First-principles data

According to r²SCAN, SiGe7 in R3 has a N(E) within ~0.4 eV of E_F of 0.134 states/eV per atom and a mixing enthalpy (reference states: Si and Ge, both in space group Ia-3) of 7.259 meV atom⁻¹. At the SevenNet-l3i5 (machine-learned potential) level, BaGe3(10-11) surface in P63/mmc (7.7 Å film) shows a surface energy γ of 0.14 J/m2. As measured, WS2 (P63/mmc) has a formation enthalpy of -259.4 kJ/mol, or -0.8962 eV/atom (thermochemical tables). At the r2SCAN+D3(BJ)-ATM level, 3R-WS2 in R3m shows an E_f of -1.00 eV per atom. At the GGA-PBE level, a neutral sulfur-site vacancy (next to 3 W) in TaWS4 in P-6m2 (24-atom cell, from the pure elements) (remark: doubtful: it includes the strain energy of another functional's geometry) shows a formation energy of 3.32 eV. According to rSCAN, AlB3N2P2 in Cm (remark: doubtful: it includes the strain energy of another functional's geometry) has an E_f of -0.54 eV per atom. According to GGA-PBE, the (100) surface of SnSi3 in Pmma (7.9 Å film, hydrogen-capped) (remark: doubtful: it includes the strain energy of another functional's geometry) has a surface energy referenced to the bulk and molecular H2 of 0.100 J/m2. According to PBEsol+D3, Al6P2As3Sb in Cm has a V/N of 23.0 Å³/atom. At the r²SCAN level, KAu4In6 in P-6m2 shows a N(E) within ~0.4 eV of E_F of 0.317 states/eV per atom. At the GGA-PBE level, Mg2CdZnS4 in P3m1 shows a lowest zone-center optical phonon frequency (negative if imaginary) of 37.97 cm^-1 and a mean electronic dielectric constant ε_∞ of 4.936. According to GGA-PBE, a substitutional tin impurity at the indium site in chalcopyrite silver indium selenide (1 in 8) has a lattice parameter a of 6.213 Å, a lattice constant c of 12.01 Å, an average distance from the impurity site to the 4 nearest atoms of 2.711 Å and a ΔV/V (per-atom volumes) of 0.740 %. At the optB86b-vdW level, Zr3NbC4 in R-3m shows a N(E) within ~0.4 eV of E_F of 0.252 states/eV per atom. At the PET-OMat-S (machine-learned potential) level, Ce2Al2GeSi in Imm2 shows a compression modulus of 75 GPa. At the rVV10 level, hexagonal tungsten disilicide(0001) surface (8.9 Å film) (remark: doubtful: it includes the strain energy of another functional's geometry) shows a surface energy γ of 2.07 J/m2. In the lab, bulk HgSe (F-43m) shows a band gap of 0.0 eV (zero-gap material). At the TPSS level, zincblende mercury selenide(110) surface (11.1 Å film) shows a theoretical electronic band gap of 0.41 eV. According to DFT-LDA, Bi5SbTe9 in Cm has a V/N of 32.9 Å³/atom. At the PW91 level, Ti2TaNbSi4 in Pmm2 shows a N(E) within ~0.4 eV of E_F of 0.512 states/eV per atom. At the r2SCAN+D3(BJ) level, In3GaTe2Se2 in P3m1 shows a theoretical largest gap near E_F of 0.728 eV and a theoretical HOMO-LUMO gap of 0.728 eV. According to PET-OMat-S (machine-learned potential), Fe2Pt3Ni3 in Pmm2 has a G_Hill of 85.15 GPa, a VRH-averaged elastic modulus E of 213.4 GPa and a ν_VRH of 0.253. At the PET-OMat-S (machine-learned potential) level, a substitutional copper impurity at the platinum site in Ti2Pt2SiGe in P-4m2 (1 in 8) shows a substitution energy E_sub of 2.04 eV. At the r²SCAN level, YNb5VSn6 in Cmm2 shows an E_f of -0.34 eV per atom. According to MACE-MPA-0 (machine-learned potential), MnCoB4 in Pmm2 (remark: doubtful: it relaxed to a cell whose proportions differ from the given one's by over 8%) has an E_f of -0.26 eV per atom. According to PBE+D3(BJ), a sheet of In2SeS in P-3m1 (4 layers) has a VBM depth below vacuum of 5.56 eV. At the GGA-PBE level, SrCa3 in Pm-3m shows a transverse elastic wave velocity in the polycrystal of 2.004 km s⁻¹ and an elastic-constant Debye temperature T_D of 186.8 K. According to PET-OMAD-S (machine-learned potential), Na3AgIn2 in Fd-3m has an E_f of -0.14 eV per atom. According to MACE-MPA-0 (machine-learned potential), TiTaSi2 in Immm has a G_Hill of 65.34 GPa, a VRH-averaged elastic modulus E of 173.1 GPa, a ν_VRH of 0.325, a v_L (polycrystal) of 5.668 km s⁻¹, a transverse elastic wave velocity in the polycrystal of 2.888 km s⁻¹ and an elastic-constant Debye temperature T_D of 389.8 K. At the GGA-PBEsol level, La3Mg in Pm-3m shows a V/N of 31.8 Å³/atom. According to r²SCAN, Li2HCl(11-20) surface in R-3m (8.3 Å film) has a VBM depth below vacuum of 5.53 eV. At the PET-OMAD-S (machine-learned potential) level, GeBiSbTe4 in R3m (remark: doubtful: it includes the strain energy of another functional's geometry) shows an E_f of -0.14 eV per atom. At the r²SCAN level, the (010) surface of InGa2As3 in Imm2 (6.2 Å film) shows a VBM depth below vacuum of 5.24 eV. According to PW91, Al3GaO6 in Pm (remark: doubtful: it includes the strain energy of another functional's geometry) has an E_f of -2.74 eV per atom. At the GGA-PBEsol level, a neutral Ge-on-Mo antisite in MoGeSi in I4mm (27-atom cell, from the pure elements) (remark: doubtful: it includes the strain energy of another functional's geometry) shows a formation energy of 4.89 eV. According to GGA-PBEsol, a substitutional tantalum impurity at the niobium site in NbMoC2 in P-3m1 (25% Ta) has a N(E) within ~0.4 eV of E_F of 0.592 states/eV per atom.